Computed values

Within HSE06, tetragonal Pb3CdSe4 in P4/mmm is found to have a theoretical band-gap energy of 0.38 eV.
Within PBEsol, tetragonal Ga4Fe4N in I4/mmm is found to have an a-axis lattice constant of 5.889 Å, a c lattice constant of 6.133 Å, a density of 8.062 g/cm^3 and an average distance from each atom to its closest neighbor of 2.097 Å.
Within PBEsol, La2Rh3Al in R-3m is found to have a c33 of 241.6 GPa, a c44 of 24.37 GPa, a polycrystalline Poisson's ratio ν (Hill average) of 0.341, a v_L (polycrystal) of 4.494 km/s, a shear sound speed (polycrystalline) of 2.207 km/s and a θ_D from elastic constants of 278.7 K.
tetragonal MnNi2Mg3 in P4/mmm was studied in MACE-MPA-0 (machine-learned potential) (remark: not the ground state), where its c44 equals 63.22 GPa, its highest Γ-point phonon frequency of the simulation cell equals 256.6 cm^-1, its polycrystalline Poisson's ratio ν (Hill average) equals 0.292, its v_L (polycrystal) equals 5.040 km/s, its shear sound speed (polycrystalline) equals 2.730 km/s and its θ_D from elastic constants equals 365.1 K.
monoclinic NaNiO2 (-1.5% biaxial strain parallel to (001)) was studied in MACE-MPA-0 (machine-learned potential), where its volume per atom equals 10.1 Å³/atom. In experiments on unstrained NaNiO2 (C2/m), the volume is 9.98 Å³/atom (diffraction).
monoclinic Cs2CaZn2S4 in C2/m (uniaxial strain ∥ [010]: +2%, transverse dimensions constant) was studied in r2SCAN+D3(BJ)-ATM (remark: doubtful), where its hole effective mass m_h* harmonically averaged over directions equals 0.985 mₑ.
Within GW (G0W0@r2SCAN), orthorhombic SO2 in Aea2 (ε_[010] = +1%, uniaxial) is found to have a theoretical minimum vertical band gap of 7.667 eV.
Cs2Hg2Br2I3Cl in Pm (-0.8% uniaxial strain along [001]) was studied in PBEsol (remark: doubtful), where its hole effective mass m_h* harmonically averaged over directions equals 1.791 mₑ.
Within rVV10, triclinic C12H14Cl4N4O2Pt in P-1 (under 3 GPa) (remark: doubtful) is found to have a hole effective mass m_h* harmonically averaged over directions of 3.981 mₑ.
monoclinic Li3VO4 in P2/c was studied in HSE06, where its theoretical band-gap energy equals 3.75 eV. Experimentally, Li3VO4 (Pmn21) has an optical gap of 3.87 eV (single crystal, UV-visible transmission edge).
Within SevenNet-l3i5 (machine-learned potential), trigonal In6AsN5 in P31m (remark: without LO-TO splitting) is found to have a maximum zone-center phonon frequency (no LO-TO splitting) of 499 cm^-1.
CdTiGa2 in P4/mmm was studied in optB88-vdW, where its volume per atom equals 17.1 Å³/atom.
orthorhombic Ru5Co in Cmmm was studied in PBEsol, where its density equals 12.17 g/cm^3, its average distance from each atom to its closest neighbor equals 2.611 Å, its a-axis lattice constant equals 3.723 Å, its b lattice parameter equals 11.12 Å, its c lattice constant equals 3.720 Å and its mean Ru-site bond distance (CN = 12) equals 2.630 Å.
Within PBEsol, NaNCO in R3m (-2.4% biaxial strain in the (0001) plane) is found to have an electron effective mass of 0.64 mₑ.
rhombohedral Bi2Sb2Te3 in R-3m was studied in LDA, where its Hill-averaged shear modulus G_H equals 24.86 GPa, its Young's modulus E in the Hill approximation equals 62.76 GPa, its c11 equals 83.83 GPa, its c12 equals 26.58 GPa, its c13 equals 31.71 GPa and its c33 equals 54.79 GPa.
cubic AgTaO3 in Pm-3m (cell parameters taken from KTaO3) was studied in B3LYP, where its polycrystalline Poisson's ratio ν (Hill average) equals 0.287, its v_L (polycrystal) equals 6.141 km/s, its shear sound speed (polycrystalline) equals 3.357 km/s and its θ_D from elastic constants equals 474.5 K.
Within PET-OMAD-S (machine-learned potential), orthorhombic Mg3Be2Se4Te in Imm2 is found to have a Hill-averaged shear modulus G_H of 20.96 GPa, a Young's modulus E in the Hill approximation of 55.07 GPa, a polycrystalline Poisson's ratio ν (Hill average) of 0.314, a v_L (polycrystal) of 4.466 km/s, a shear sound speed (polycrystalline) of 2.328 km/s and a θ_D from elastic constants of 272.9 K.
tetragonal CuZrP2 in P4/nmm was studied in PBEsol, where its bulk modulus K equals 150 GPa.
Within HSE06, orthorhombic LiMgFeO3 in Imm2 (uniaxial strain ∥ [001]: +1.5%, transverse dimensions constant) is found to have a theoretical band-gap energy of 3.44 eV.
Within PBEsol, tetragonal CuAgHgSnTe4 in I-4 (+0.75% biaxial strain parallel to (001)) is found to have a volume per atom of 31.5 Å³/atom.
B2 RhGa in Pm-3m was studied in RPA@PBEsol (remark: doubtful: it includes the strain energy of another functional's geometry), where its formation energy from the elements equals -0.75 eV/atom. Measurements on it find a formation enthalpy of -146.4 kJ/mol (powder, high-temperature direct synthesis calorimetry).
Within DD-RSH-CAM, orthorhombic CS2 in Pnma is found to have a theoretical band-gap energy of 5.90 eV.
Bi3Se4 in R-3m was studied in optB86b-vdW (remark: doubtful: it includes the strain energy of another functional's geometry), where its formation energy from the elements equals -0.32 eV/atom. In the lab, it shows a formation enthalpy of -204.5 kJ/mol (powder, 298 K, EMF of concentration cells).
Within MACE-MPA-0 (machine-learned potential), tetragonal La2Cu4P3 in I-4m2 (remark: without LO-TO splitting) is found to have a maximum zone-center phonon frequency (no LO-TO splitting) of 334 cm^-1.
Within mBJ, zircon-type ScPO4 in I41/amd (+0.8% uniaxial strain along [100]) is found to have an electron effective mass of 7.73 mₑ.
Within r2SCAN+rVV10, monoclinic C6H4Br2O2Te in Pc is found to have a hole effective mass m_h* harmonically averaged over directions of 1.867 mₑ.
Within r2SCAN, orthorhombic Cs2AgAuS2 in Ama2 (remark: doubtful: the gap is so narrow that the bands may be inverted) is found to have an electron effective mass of 0.06 mₑ.
Within r2SCAN+rVV10, rhombohedral P2Te2S in R-3m is found to have an electron effective mass of 0.10 mₑ.
Within r2SCAN, La3TiAl2O9 in P-3m1 (at 12 GPa) is found to have a ΔV/V of -5.063 %.
Hf4Fe4Cu2Rh2AlIn3 in Fmm2 (+0.5% biaxial strain in the (001) plane) was studied in PBEsol, where its a-axis lattice constant equals 8.797 Å, its b lattice parameter equals 8.824 Å, its c lattice constant equals 12.49 Å, its density equals 11.24 g/cm^3, its average distance from each atom to its closest neighbor equals 2.637 Å and its minimum distance from Al to its nearest neighbors equals 2.570 Å.
In2ScPd3 in P4/mmm was studied in PBEsol, where its lowest zone-centre optic mode frequency (negative when imaginary) equals 70.19 cm^-1.
monoclinic Pd4AuCuSn4 in Pm was studied in HSE06, where its volume per atom equals 18.9 Å³/atom.